| Formula | Space group | Functional | Result | experimental value |
|---|---|---|---|---|
| AlVTe2O8 | P21/c | revPBE+D3 | a 7.890 Å; unit-cell edge length b 4.828 Å; cell parameter along the c axis 17.639 Å; crystallographic angle β 113.27 degrees | a = 7.935 Å (298 K, X-ray diffraction, on the paper's own axes) |
| C-type yttrium oxide | - | r2SCAN+D4 | a 10.589 Å | a = 10.6 Å (bixbyite, phase in directionally solidified NiO-Y2O3 eutectic, X-ray diffraction) |
| spinel manganese ferrite | - | r2SCAN+U | a 8.532 Å | a = 8.51 Å (spinel, ceramic, fired at 1330 C in air) |
| NaLiHSiB3O8 | P21/c | vdW-DF-cx | a 6.762 Å; unit-cell edge length b 13.920 Å; cell parameter along the c axis 7.698 Å; crystallographic angle β 124.12 degrees | - |